Calculated properties

Calculations on InAlS3 (R-3) with r2SCANh yield a computed band gap Eg of 2.67 eV. Calculations on Lu3O4F (C2/c) with HSE06 yield a computed band gap Eg of 3.83 eV. Calculations on cubic perovskite cesium lead trifluoride with HSE06 yield a computed band gap Eg of 3.92 eV. With HSE06, we obtain for LiHfIrSn (F-43m) a computed band gap Eg of 0.00 eV. With HSE06, we obtain for KBiF4 (I41/amd) a computed band gap Eg of 5.97 eV. With r²SCAN, we obtain for Sc3OsAl5 (P-62m) a computed band gap Eg of 0.00 eV. With r²SCAN, we obtain for BaIrIn4 (Cmcm) a computed band gap Eg of 0.00 eV. Calculations on Ba(ClO4)2 (C2/m) with HSE06 yield a computed band gap Eg of 7.43 eV. Measurements on Ba2BiTaO6 (R-3) find a band gap of 3.2 eV (film, 40 nm, optical absorption). With HSE06, we obtain for cubic Ba2BiTaO6 a computed band gap Eg of 3.71 eV. In the lab, BiCdO2I (alloy, I4/mmm) shows a band gap of 2.52 eV (nanostructure, optical absorption edge). With HSE06, we obtain for BiCdO2I (P4/mmm) a computed band gap Eg of 1.70 eV. Calculations on Li5TiP3 (Imm2) with DD-r2SCANH yield a computed band gap Eg of 2.17 eV. With r2SCAN+rVV10, we obtain for Y4NiMn3O12 (P-1) a computed band gap Eg of 0.00 eV.